Fe3Sn (No. 194), FM spin arrangement by GGA-PBEsol -> net magnetization 1.68 μ_B/atom; vs measured: Fe3Sn (P63/mmc): net moment 1.7 μB/atom (at 2 K, by SQUID magnetometry, on a single crystal)
Fe9Co5Ni2 (P4/mmm), -3.6% uniaxial strain along [100] by GGA-PBEsol -> net magnetization 2.11 μ_B/atom
alpha-Co by r2SCAN+rVV10 -> net magnetization 1.69 μ_B/atom; vs measured: saturation moment per atom 1.72 μB (single crystal, Magnetization curves down to 2.4 K)
Fe2CoPd (No. 123), -1.5% (001) biaxial strain, out-of-plane dimension fixed by GGA-PBE -> net magnetization 1.88 μ_B/atom
Mn2AsCl (P4mm) by vdW-DF-cx (remark: doubtful: it relaxed to a cell whose proportions differ from the given one's by over 8%) -> net magnetization 0.00 μ_B/atom
InVNAs (No. 156) by HSE -> net magnetization 0.33 μ_B/atom
MgTiCl3 (No. 63), in the MgZrCl3 lattice by GGA-PBE -> net magnetization 0.50 μ_B/atom
Pb2NbRuO6 (P4/mmm), -2.25% biaxial strain in the (001) plane by GGA-PBE -> net magnetization 0.11 μ_B/atom
Co4B3 (No. 15) by revTPSS -> net magnetization 0.20 μ_B/atom
ordered VS1.5Se0.5, ultrathin sheet by r2SCAN+rVV10 -> net magnetization 0.33 μ_B/atom
Fe (No. 229) by GGA-PBE -> net magnetization 2.25 μ_B/atom; vs measured: saturation moment per atom 2.218 μB
MnFe2 (No. 65) by MS2 -> net magnetization 1.70 μ_B/atom
La4Mn3FeSi4 (Pmm2), -1.5% biaxial strain in the (001) plane by WC -> net magnetization 0.47 μ_B/atom
LaNi2 (No. 191), in the LaAg2 lattice by GGA-PBEsol -> net magnetization 0.10 μ_B/atom
L10 CoPt (P4/mmm), at 6 GPa by GGA-PBEsol -> net magnetization 1.09 μ_B/atom; vs measured: CoPt (P4/mmm) at ambient pressure: net moment 1.2 μB/atom
In2RuFeO6 (No. 146) by GGA-PBEsol -> net magnetization 0.35 μ_B/atom
CoAgCuAl (No. 119), +1% (001) biaxial strain by GGA-PBEsol -> net magnetization 0.00 μ_B/atom
Fe2Pt3Co3 (No. 99) by GGA-PBEsol -> net magnetization 1.45 μ_B/atom
FeAs (No. 194), in the FeSb lattice by GGA-PBEsol -> net magnetization 1.01 μ_B/atom
VW2MoS8 (P3m1) by LDA -> net magnetization 0.00 μ_B/atom
Ti2MnFe (P4/mmm), +2.25% biaxial strain in the (001) plane, other dimensions held by LDA (VWN) -> net magnetization 0.11 μ_B/atom
Fe3Co2Ni (No. 164), in the Fe3Co2Pd lattice by optB86b-vdW -> net magnetization 2.08 μ_B/atom
Fe5NiO8 (No. 166) by GGA-PBE (remark: not the ground state; doubtful) -> net magnetization 1.63 μ_B/atom
orthorhombic Fe3B (No. 62) by r²SCAN -> net magnetization 1.79 μ_B/atom
V2FeAu (No. 123), at 16 GPa by GGA-PBEsol (remark: doubtful) -> net magnetization 0.14 μ_B/atom
ordered FeGe0.25Si0.75 (No. 146), +3% (0001) biaxial strain by r²SCAN -> net magnetization 0.63 μ_B/atom
NbTaV2O8 (No. 6), +1% (001) biaxial strain by revPBE -> net magnetization 0.33 μ_B/atom
TiTaCo8Cu2 (R3m), -3% uniaxial strain along [0001], other dimensions held by GGA-PBE (remark: doubtful) -> net magnetization 0.47 μ_B/atom
LiNiSn2O6 (C2/c) by r²SCAN -> net magnetization 0.10 μ_B/atom
EuMg2Bi2 (No. 164), +0.8% (0001) biaxial strain by r²SCAN -> net magnetization 1.40 μ_B/atom; vs measured: unstrained EuMg2Bi2 (trigonal CaAl2Si2-type, P-3m1): saturation moment per atom 1.36 μB (single crystal, 2 K, SQUID magnetometry)
Bi2TiFeO6 (No. 38) by WC -> net magnetization 0.40 μ_B/atom
CaMnSi (No. 129), uniaxial [001] strain of +0.75% by revPBE -> net magnetization 0.72 μ_B/atom